First-principles data

We ran HSE06 on monoclinic KSePS (Cc, monoclinic) (on the lattice of KSeAsS) and found that its theoretical band gap is 2.45 eV.
When rhombohedral VSn2S3Se3 (R3, rhombohedral) (+2.4% biaxial strain in the (0001) plane, other dimensions held) is calculated with HSE06+D3(BJ), the theoretical band gap is 0.00 eV.
We ran r2SCAN on hexagonal ordered LaAgSb0.5P0.5 (P-6m2, hexagonal) and found that its theoretical band gap is 0.00 eV.
When cubic PtAg3 (Pm-3m, cubic) (+2% biaxial strain in the (111) plane) is calculated with mBEEF, the theoretical band gap is 0.00 eV.
When monoclinic ordered BeZn2STe0.5Se1.5 (C2, monoclinic) is calculated with MN12-SX, the theoretical band gap is 2.73 eV.
We ran HSE06 on W4Mo (Fmmm) (+2.4% uniaxial strain along [010]) and found that its theoretical band gap is 0.00 eV.
We ran HSE06 on NaZn2AlSe3S (Cm) and found that its theoretical band gap is 2.81 eV.
We ran HSE06 on Ta2AlC MAX phase (+2.4% biaxial strain in the (10-10) plane, other dimensions held) and found that its theoretical band gap is 0.00 eV. As measured, unstrained Ta2AlC (211 MAX phase, P63/mmc) has a band gap of 0 eV (a metal, no gap).
We ran HSE06 on rhombohedral ordered Mg0.2Cd0.2Hg0.6S (R3m, rhombohedral) and found that its theoretical band gap is 1.11 eV.
When cubic Mo3Ni (Pm-3n, cubic) (on the lattice of Ta3Ni) is calculated with HSE06, the theoretical band gap is 0.00 eV.
We ran r2SCAN+D4 on orthorhombic Ra2SO (Imm2, orthorhombic) and found that its theoretical band gap is 2.37 eV.
When trigonal PbZnSSe (P3m1, trigonal) is calculated with HSE06, the theoretical band gap is 2.02 eV.
We ran HISS on tetragonal Li2BaSiS4 (I-42m, tetragonal) and found that its theoretical band gap is 4.13 eV.
When Nb2B (R3m) is calculated with r2SCAN+SOC, the theoretical band gap is 0.00 eV.
We ran PBEsol+DMFT on tetragonal Ta2Co (I4/mcm, tetragonal) and found that its theoretical band gap is 0.00 eV. As measured, it has a band gap of 0 eV (C16, a metal, no gap).
When rhombohedral Sr3CuAg2As3 (R32, rhombohedral) is calculated with r2SCAN+D3(BJ), the theoretical band gap is 0.00 eV.
We ran HISS on rhombohedral ordered In0.2Ga0.6Al0.2N (R3m, rhombohedral) (+0.8% biaxial strain in the (0001) plane) and found that its theoretical band gap is 2.86 eV.
When orthorhombic Ca2Y2AgAuTe6 (Amm2, orthorhombic) (+1% biaxial strain in the (001) plane) is calculated with HSEsol, the theoretical band gap is 1.33 eV.
We ran HSE06 on tetragonal Cu8Ga (I4/mmm, tetragonal) (on the lattice of Pd8Ga) and found that its theoretical band gap is 0.00 eV.
When rhombohedral ordered Cd0.5Hg0.5S0.5Te0.5 (R3m, rhombohedral) (-3.6% biaxial strain in the (10-10) plane) is calculated with HISS, the theoretical band gap is 0.17 eV.
When K2SrCd2S4 (C2/m) is calculated with DSH, the theoretical band gap is 3.60 eV.
We ran PBEsol on tetragonal perovskite SrRuO3 (I4/mcm, tetragonal) (+0.5% biaxial strain in the (110) plane) and found that its theoretical band gap is 0.00 eV. Experimentally, unstrained SrRuO3 (Pnma) has a band gap of 0 eV (a metal, no gap).
When tetragonal ordered LiMg0.5Zn0.5Sb (P-4m2, tetragonal) is calculated with DSH, the theoretical band gap is 1.51 eV.
We ran r2SCAN+SOC on La3Te2S (P-3m1) (at 4 GPa) and found that its theoretical band gap is 0.00 eV.